With DFT-r2SCAN, we obtain for rhombohedral ThLaSe2 in R-3m a density of 8.06 g/cm³, an energy above competing phases of 11 meV/atom, a cohesive energy of 5.71 eV/atom and a states at Fermi level of 0.68 per eV per atom. Calculations on cubic La2O3 with DFT-r2SCAN yield an energy of formation of -3.7 eV per atom. Measurements on La2O3 (hexagonal, P-3m1) find a formation enthalpy of -428.7 kcal/mol (298.15 K). With DFT-r2SCAN, we obtain for a neutral Ga vacancy in triclinic Al6Ga5Mg2Li11O24 in P1 a change of the net moment by a vacancy of 1 μB. With DFT-r2SCAN, we obtain for Y3CuSnS7 in P63 an energy of formation of -1.7 eV per atom. With r2SCAN+rVV10, we obtain for monoclinic HfGe2MoTe3O2F16 in C2 a volume of 15 Å³ per atom. With r2SCAN+rVV10, we obtain for the (102) tetragonal Al2CdSiAs4 surface in I-4 a surface energy of 0.8 J/m². Calculations on orthorhombic ordered SnSe0.5S0.5 in Pmc21 with r2SCAN+rVV10 yield a shear modulus of 21 GPa and a Young's modulus of 51 GPa. Calculations on RbBa3V2ReO12 in P-3m1 with DFT-r2SCAN yield an energy of formation of -2.8 eV per atom. Calculations on trigonal Ca5Cd4O9HF in P-3m1 with HSE06+D3 yield a calculated band gap of 3.7 eV. Calculations on fresnoite-type V3Rb2O8 with DFT-r2SCAN yield an elongation of the equilibrium shape of 1. Calculations on monoclinic Hf3TiGe7TcF32 in Cm with r2SCAN+rVV10 (remark: the magnetic order is undecided) yield a net moment of 0.1 μB per atom. Calculations on the (10-11) hexagonal Ta2Hf3Si3 surface in P63/mcm with DFT-r2SCAN yield a surface energy of 2.4 J/m². With DFT-r2SCAN, we obtain for the (11-1) surface of ZrAsP in C2/m a surface energy of 0.9 J/m². With DFT-PBEsol, we obtain for the (210) monoclinic Ni3Zr4Ge surface in Pm (no spin) a surface energy of 1.7 J/m². With DFT-r2SCAN, we obtain for the (0001) surface of Ti9C4O2 in P-3c1 a surface energy of 2.3 J/m². Calculations on tetragonal CuLi3S2 in I-42d with DFT-HSE06 yield an energy above competing phases of 6 meV/atom. Calculations on brucite Mg(OH)2 in P-3m1 with DFT-r2SCAN yield an energy of formation of -1.9 eV per atom. When Mg(OH)2 (P-3m1) is measured, the formation enthalpy is -924.8 kJ/mol (298.15 K, assessed experimental reference value). With r2SCAN+rVV10, we obtain for the (013) orthorhombic ordered La2Te1.5S1.5 surface in Pmc21 (remark: may be polar) a surface energy of 0.7 J/m². Calculations on monoclinic AlIn2RbCs2Se6 in C2 with r2SCAN+rVV10 yield a volume of 33 Å³ per atom. With DFT-PBEsol, we obtain for the (019) surface of Nb2MoCN2 in Amm2 a surface energy of 3.2 J/m². With RPBE, we obtain for the (0001) AlTi2C MAX phase surface an adsorption energy of H by RPBE of -1.29 eV. With RPBE, we obtain for the (111) cubic Ir7Mg4As6 surface in Im-3m (remark: on (111), next to Ir) a barrier to splitting gaseous CH4 in RPBE of 0.93 eV and a transition-state energy for splitting CH4 in RPBE of 0.93 eV. Calculations on cubic Re2Hf3N in P4132 with DFT-r2SCAN yield a bulk modulus of 228 GPa. With DFT-HSE06, we obtain for Sr7O(AsO4)4 in R-3m a calculated least direct gap of 4.98 eV and a calculated band gap with spin-orbit coupling of 4.97 eV.